Calculations on HgNiO₂ (R-3m, no. 166) with r2SCAN+U yield a G of 27 GPa and a Young's modulus E of 75 GPa.
Calculations on W3O8 (Cmmm) with r2SCAN+U yield a G of 93 GPa and a Young's modulus E of 240 GPa.
With DFT-r2SCAN, we obtain for Sc2S3 (C2/m) a G of 31 GPa and a Young's modulus E of 77 GPa.
With DFT-r2SCAN, we obtain for ordered CaHf₀.₅Zr₀.₅S₃ (P2₁/c, no. 14) a G of 43 GPa and a Young's modulus E of 108 GPa.
Calculations on Sc₄NbOs₄Rh (P4/m, no. 83) with DFT-r2SCAN yield a G of 94 GPa and a Young's modulus E of 243 GPa.
Calculations on chromia (C2/m, no. 12) with r2SCAN+U yield a G of 101 GPa and a Young's modulus E of 248 GPa. As measured, Cr2O3 (R-3c) has a shear modulus of 129 GPa and a Young's modulus of 314 GPa (experimental value quoted through Pina et al.).
With DFT-r2SCAN, we obtain for Cr₃ReB₈ (Pm, no. 6) a G of 244 GPa and a Young's modulus E of 581 GPa.
Calculations on LaHfZr₄GeNbO₁₆ (P2₁, no. 4) with DFT-r2SCAN yield a G of 59 GPa and a Young's modulus E of 161 GPa.
With DFT-r2SCAN, we obtain for tetragonal YC2 (I4/mmm) a G of 47 GPa and a Young's modulus E of 124 GPa.
With r2SCAN+rVV10, we obtain for MgCu2-type BaPd₂ a G of 30 GPa and a Young's modulus E of 80 GPa.
With DFT-r2SCAN, we obtain for Ho6ReO12 (P21/c) a G of 69 GPa and a Young's modulus E of 180 GPa.
Calculations on NaCd₄O₄ (I4/m, no. 87) with DFT-PBEsol yield a G of 33 GPa and a Young's modulus E of 83 GPa.
Calculations on YAlGe (Cmcm, no. 63) with DFT-r2SCAN yield a G of 62 GPa and a Young's modulus E of 150 GPa.
With DFT-r2SCAN, we obtain for Li₂Si (Pnma, no. 62) a G of 36 GPa and a Young's modulus E of 83 GPa. Measurements on Li2Si (phase not stated) find a Young's modulus of 68 GPa (approximate, read from a plot, nanoindentation).
With DFT-r2SCAN, we obtain for Y2MgHf6O16 (R-3) a G of 100 GPa and a Young's modulus E of 257 GPa.
With DFT-r2SCAN, we obtain for BaC₆F (P6₃/mmc, no. 194) a G of 81 GPa and a Young's modulus E of 204 GPa.